DFT results

Ni3Be4B3 (space group P63mc) was studied in PBE, where its density ρ equals 5.13 g/cm^3, its crystal binding energy relative to isolated atoms equals 4.97 eV/atom and its density of states at the Fermi level equals 0.21 per eV per atom.
Cs3SbO4 (space group P-43m) was studied in r2SCAN, where its density ρ equals 4.36 g/cm^3, its ΔE vs. competing phases equals 88 meV/atom and its crystal binding energy relative to isolated atoms equals 3.62 eV/atom.
RbTlTe (space group P213) was studied in r2SCAN+rVV10, where its bulk modulus K equals 15 GPa.
Within HSEsol, Ba3Bi2Si3O12 (space group P-1) is found to have a calculated energy band gap of 4.3 eV.
PbSnSeS (space group Pmc21) was studied in HSE06, where its calculated Eg^dir equals 1.44 eV.
Within r2SCAN, NpIr3 (space group Pm-3m) is found to have a density ρ of 20.44 g/cm^3, a ΔE vs. competing phases of 38 meV/atom, a crystal binding energy relative to isolated atoms of 6.95 eV/atom and a density of states at the Fermi level of 1.02 per eV per atom.
Cr2WO6 (space group P-31m) was studied in r2SCAN, where its magnetic moment per atom equals 0.0 μ_B/atom.
nickel dioxide (space group Pa-3) was studied in r2SCAN+rVV10, where its volume equals 9 Å³ per atom.
Mn6Pd6Ge5 (space group P-62m) was studied in r2SCAN, where its formation energy from the elements equals -0.4 eV/atom.
WMoPt2 (space group Pmm2) was studied in r2SCAN, where its magnetic moment per atom equals 0.0 μ_B/atom.
Within r2SCAN+rVV10, sodium monophosphide (space group P212121) is found to have a density ρ of 2.14 g/cm^3, a ΔE vs. competing phases of 6 meV/atom and a crystal binding energy relative to isolated atoms of 2.84 eV/atom.
lithium tetrafluoroaluminate (space group Cccm) was studied in DD-r2SCANH, where its calculated energy band gap equals 14.5 eV.
Within r2SCAN, AlGeSbO6 (space group P312) is found to have a density ρ of 6.07 g/cm^3, a ΔE vs. competing phases of 164 meV/atom and a crystal binding energy relative to isolated atoms of 5.00 eV/atom.
Within r2SCAN, cubic strontium zirconate (space group Pm-3m) is found to have a volume of 14 Å³ per atom. As measured, SrZrO3 (Pnma) has a volume of 13.79 Å³/atom (diffraction).
Within r2SCAN, Na2MnIrO6 (space group P21/c) is found to have a volume of 10 Å³ per atom.
NaBi2FeS5 (space group Cccm) was studied in r2SCAN, where its formation energy from the elements equals -0.6 eV/atom.